With PBEsol, we obtain for Au2InGaS4 [I-42m] a lowest optical phonon at the zone centre (negative if imaginary) of -31.18 cm⁻¹, a reflectance at 589 nm of 26.40 %, a refractive index at 589 nm of 2.852, an extinction coefficient at 589 nm of 0.814, a refractive index at 193 nm of 1.988 and an extinction coefficient at 193 nm of 1.867.

Calculations on Mg2Al2Se5 [P-3m1] (at 2 gigapascals) with HSE06+D3 yield a calculated smallest direct gap of 2.361 eV and a hole mass (harmonic mean over directions) of 0.641 m_e.

With PBEsol, we obtain for Rb3CrTe4 [I-43m] a density of states within about 0.2 eV of the Fermi level of 0.522 states/eV per atom, a spin polarisation near the Fermi level of 99.80 % and a largest spin moment on one atom of 1.409 μB.

Calculations on NaWF6 [Fm-3m] with LDA (remark: doubtful: the average over energy may be far from the value at the Fermi level itself, and can even change the other way) yield a density of states within about 0.2 eV of the Fermi level of 1.803 states/eV per atom.

Calculations on Rh5Pt [Cmmm] with r2SCAN yield a lattice constant a of 3.821 Å, a lattice constant b of 11.49 Å, a lattice constant c of 3.822 Å, a density of 14.05 g/cm³ and a mean distance to the nearest neighbour of 2.676 Å.

With LDA, we obtain for Ca2SeF2 [P-3m1] a lowest optical phonon at the zone centre (negative if imaginary) of 157.9 cm⁻¹, a mean electronic relative permittivity of 3.834, a long-wavelength refractive index (mean over directions) of 1.958 and a birefringence (extraordinary less ordinary index) of -0.134.

With r2SCAN, we obtain for Co4Pd5In [P4/mmm] (remark: without LO-TO splitting) a top optical phonon of 228 cm-1.

Calculations on LaAg2Ga2 [I4/mmm] with PET-MAD-S 1.6 (machine-learned potential) yield an energy of formation of -0.50 eV/atom.

Calculations on UNi2P2 [I4/mmm] with HSE06 yield a calculated band gap of 0.00 eV.

With PBEsol, we obtain for potassium hexafluorotantalate [P42/mcm] a calculated smallest direct gap of 6.526 eV.

Calculations on In2VAsO8 [I-4] with PBEsol yield a median energy of the optical transitions of 6.377 eV.

Calculations on Ag2CdGeTe3S [Cm] (Cm order with 67% unlike pairs) with r2SCAN yield a volume of 29.6 Å³/atom.

With PBEsol, we obtain for ZrPtIn [P-62m] a lattice constant a of 7.425 Å, a lattice constant c of 3.605 Å, a density of 11.61 g/cm³ and a mean distance to the nearest neighbour of 2.774 Å.

With WC, we obtain for CdSiCl6 [R-3] a calculated smallest direct gap of 2.413 eV.

Calculations on Mg4STe3 [P3m1] with CAM-B3LYP yield a calculated band gap of 5.36 eV.

As measured, InS (Pnnm) at ambient pressure has a volume of 23.29 Å³/atom (diffraction). Calculations on indium monosulfide [Fm-3m] (at 1.5 gigapascals) with MACE-MPA-0 (machine-learned potential) yield a volume of 22.1 Å³/atom.

In the lab, C28H20N2O2S2 (P21/c) at ambient pressure shows a volume of 10.08 Å³/atom (123 K, diffraction). With r2SCAN+D3(BJ), we obtain for C28H20N2O2S2 [P21/c] (at 1 gigapascals) a volume of 9.2 Å³/atom.

Calculations on ZrTi7S8 [P-6m2] with PBEsol yield an energy of formation of -1.66 eV/atom.

With PBEsol, we obtain for CdPtPd2 [P4/mmm] (remark: without LO-TO splitting) a top optical phonon of 206 cm-1.

Calculations on Zn3HfSnO7 [I4mm] with PBEsol yield a volume of 12.7 Å³/atom.

With LDA, we obtain for Li7Nb12S24 [P-1] a density of states within about 0.4 eV of the Fermi level of 0.386 states/eV per atom.

Experiment gives C5H5Br2N (Pca21) a = 14.273, b = 4.601, c = 10.753 Å (297 K, X-ray diffraction, on the paper's own axes). With r2SCAN+D3(BJ), we obtain for C5H5Br2N [Pca21] (at 6 gigapascals) a lattice constant a of 14.29 Å, a lattice constant b of 3.690 Å, a lattice constant c of 10.27 Å, a density of 2.931 g/cm³, a mean distance to the nearest neighbour of 1.225 Å and a shortest distance from N to its first shell of neighbours of 1.059 Å.

With SCAN0, we obtain for BaLaCuS2Te [Cmcm] a calculated band gap of 2.39 eV.

Calculations on Mg2CdZnO4 [P3m1] ((0001) plane strained biaxially by +1.2%) with optPBE-vdW yield a hole mass (harmonic mean over directions) of 1.034 m_e, an energy relative to the unstrained cell of 1.718 meV/atom and a mean in-plane stress, positive in tension of 1.818 GPa.